Simulation summary

crystal, symmetry, system, functional, "calculated smallest direct band-gap energy Eg,dir [eV]", experiment
tetragonal O1 Te1 Th1, P4/nmm, spin polarization neglected, r²SCAN, 1.10, "O1 Te1 Th1 (P4/nmm): optical gap = 1.45 eV (at an unstated temperature, by optical absorption, on a single crystal)"
Ag2Zr(PO4)2, P-3, -, HSE06, 4.91, -